Computed values

Within MS-PBEl, AlNi2 in I4/mmm is found to have a volume per atom of 11.3 Å3/atom.
Within r2SCAN, ScCuSSe in P3m1 is found to have a volume per atom of 19.8 Å3/atom.
Within r2SCAN, CaHg in Cmcm is found to have a volume per atom of 28.2 Å3/atom.
Within PBEsol, Y2ScAl6 in P6/mmm is found to have a volume per atom of 19.6 Å3/atom.
Within r²SCAN+D3(BJ), Li2SnBr6 in R-3 (at 4 gigapascals) is found to have a volume per atom of 23.0 Å3/atom.
Within PET-MAD-S 1.6 (machine-learned potential), MgPbCdSnTe4 in P2/m is found to have a volume per atom of 30.6 Å3/atom.
Within r2SCAN, RbKSrCaSb2 in Pmm2 is found to have a volume per atom of 42.6 Å3/atom.
W2IrCo in Pmmm was studied in LDA, where its volume per atom equals 13.6 Å3/atom.
Within r²SCAN+rVV10, α-TeO2 in P41212 (+1.2% strain applied along the [100] axis) is found to have a volume per atom of 14.5 Å3/atom. Measurements on unstrained TeO2 (P41212) find a volume of 14.66 Å³/atom (diffraction).
Sn5Ge4Si3 in P3m1 was studied in r²SCAN+SOC, where its volume per atom equals 26.9 Å3/atom.
Within PBEsol, CsRb3K2As2 in P3m1 (at 3 gigapascals) is found to have a volume per atom of 34.2 Å3/atom.
Within MACE-MPA-0 (machine-learned potential), NiAs-type CrTe is found to have a volume per atom of 23.3 Å3/atom. In the lab, it shows a volume of 21.31 Å³/atom (diffraction).
Hg2Al in P63mc was studied in r²SCAN+rVV10, where its volume per atom equals 22.3 Å3/atom.
Within PET-OMAD-S+D3(BJ) (machine-learned potential), corundum-type In2O3 in R-3c (-1.5% biaxial strain in the (11-20) plane) is found to have a volume per atom of 12.4 Å3/atom. In experiments on unstrained In2O3 (R-3c), the volume is 12.61 Å³/atom (diffraction).
Within PBEsol, CuZn2GaS4 in I-4 is found to have a volume per atom of 18.7 Å3/atom. In the lab, CuZn2GaS4 (I-42m) shows a volume of 19.03 Å³/atom (299 K, diffraction).
Within PBEsol, Sc5C in R-3m is found to have a volume per atom of 20.7 Å3/atom.
TiSSe in P21/m was studied in rVV10, where its volume per atom equals 21.1 Å3/atom.
Rh3P3I5Cl in P31m was studied in r²SCAN+D3(BJ), where its volume per atom equals 24.8 Å3/atom.
Within TM, B2 VRu in Pm-3m (ε_biax = +3% in the (110) plane) is found to have a volume per atom of 13.7 Å3/atom. Experiment gives unstrained VRu (Pm-3m) a volume of 13.37 Å³/atom (diffraction).
Within r²SCAN+D3(BJ)-ATM+SOC, Rb2KAu3Sb2 in R-3m (at 2 GPa) is found to have a volume per atom of 29.5 Å3/atom.
Within LDA, LaSc4 in I4/mmm is found to have a volume per atom of 25.0 Å3/atom.
As2TeSeCl2 in P-1 was studied in optB88-vdW, where its volume per atom equals 27.1 Å3/atom.
Within r2SCAN, Zr2SiGeO8 in I-4m2 (-1% biaxial strain in the (110) plane) is found to have a volume per atom of 11.3 Å3/atom.
Ba2SeTe in P4/mmm was studied in r2SCAN, where its volume per atom equals 40.5 Å3/atom.